Calculated properties

Crystal  Space group  Method  Result  expt.
ordered Se3Br1.5Cl0.5  P1, #1  r2SCAN+D4  calculated band gap E_g 1.1 eV  -
Bi2PO4Cl3  P2_1/m, #11  r2SCAN+rVV10  magnetization M 0.0 Bohr magnetons per atom  -
CdCsP  P6_3/mmc, #194  r2SCAN+rVV10  signed distance to the hull of all other phases (positive above) 30 meV per atom  -
CrLaOSe2  Pnma, #62  r2SCAN  spin polarisation of the current along its most favourable direction 0.0 %; maximal altermagnetic spin-splitting energy 0.00 eV; mean altermagnetic spin-splitting energy ⟨ΔE⟩ 0.000 eV; energy of the lowest non-altermagnetic order relative to the lowest altermagnetic order -0.8 meV per magnetic atom  -
Mg2MnO3  I4/mmm  r2SCAN  crystallographic density D_x 4.25 g/cm³; signed distance to the hull of all other phases (positive above) 38 meV per atom; cohesive energy 5.11 eV per atom  -
NaFe2Al3O9  P-3  the learned potential PET-OMATPES, at its own relaxed structure and not DFT's  volume after relaxation with a machine learning potential 9.37 Å3/atom; MLIP formation energy (MLIP-relaxed structures) -2.397 eV per atom; energy relative to competing phases from a machine-learning potential at its own optimized geometries 8 meV per atom  -
Ru2TiSb  I4/mmm  r2SCAN+rVV10  atomic volume 15 Å3/atom  -
TlIO3 (thallium(I) iodate)  R3m, #160  HSE06  calculated band gap E_g 4.1 eV  -
tetradymite-type Sb2Te2Se  -  HSE06  calculated band gap E_g 0.4 eV  band gap 0.34 eV (296 K, optical transmission)
ilmenite-type NiMnO3  R-3  PBE  formation energy -1.3 eV per atom  -
Co2OF3  P-3m1  r2SCAN+rVV10  atomic volume 11 Å3/atom  -
BiCdNa  Pnma, #62  r2SCAN  crystallographic density D_x 6.62 g/cm³; cohesive energy 1.82 eV per atom; DOS(E_F) 0.03 per eV per atom  -
MnPt (platinum manganese)  I4_1/amd, #141  r2SCAN  formation energy -0.7 eV per atom  -
TiEu2O5  P2_1/m, #11  the free ion's multiplets  free-ion μ_eff of the f ion at room temperature 3.1 μB  -
RbLiS  P4/nmm  r2SCAN  crystallographic density D_x 2.91 g/cm³; signed distance to the hull of all other phases (positive above) -27 meV per atom  -
MoBeSi  P4/nmm  PBE  crystallographic density D_x 5.97 g/cm³; cohesive energy 5.02 eV per atom; DOS(E_F) 0.65 per eV per atom  -